DFT results

| formula | space group | case | lab value | theory | remark | result |
|---|---|---|---|---|---|---|
| TaCs₂Br₂I₄ | C2/m | (1 1 0) slab, 12.9 Å film | - | HSE06 | - | calculated band gap 0.00 eV |
| ordered LiBSe₀.₅S₁.₅ | C2 | - | - | HSE06 | - | calculated band gap 3.17 eV |
| ordered Cd₀.₂Zn₀.₈S | Imm2 | (0 1 0) slab, 9.6 Å film | Cd0.2Zn0.8S (alloy, F-43m): band gap 3.25 eV (film, 190 nm, optical absorption) | r2SCAN | - | calculated band gap 2.58 eV |
| IrScBaO₆ | P312 | - | - | r2SCAN+rVV10 | - | magnetization M 0.22 μ_B/atom |
| CuNi₂Co₂ | P-3m1 | (10-10) slab, 8.5 Å film | - | HSE06 | doubtful: it includes the strain energy of another functional's geometry | surface energy γ 1.70 J m⁻² |
| CdLiCsO₂ | P-1 | (0 1 0) slab, 16.9 Å film | - | BLYP+D3(BJ) | doubtful: it includes the strain energy of another functional's geometry | surface energy γ 0.92 J m⁻² |
| Ga8Te3Se5 | - | As substituting for Se (site 1 of 5) in a sheet, 10% As | - | HISS | doubtful | ionization potential (IP) 6.14 eV |
| TiSe2 | Fd-3m | (001) surface, 7.5 Å film | - | HSE06 | - | electron affinity 5.32 eV |
| Fe₆YSi₆ | P6/mmm | Ge replacing Si (GeSi) (site 2 of 3), 1 in 18 | - | PBEsol | - | substitution energy E_sub 0.62 eV |
| Ti6ZnBi | Pm-3 | Sb substituting for Bi, 1 in 4 | - | SG4 | - | density of electronic states g(E) within roughly 0.4 eV on either side of the Fermi level 1.407 states/eV per atom |
| rhombohedral indium(II) selenide | - | Re replacing In (ReIn) (site 2 of 2), 1 in 14 | - | HSE06 | doubtful: it includes the strain energy of another functional's geometry | substitution energy E_sub 4.01 eV |
| Au2AgInSb | P3m1 | neutral Sb-on-In antisite, 30-atom cell, from the pure elements | - | r2SCAN | - | formation enthalpy 0.62 eV |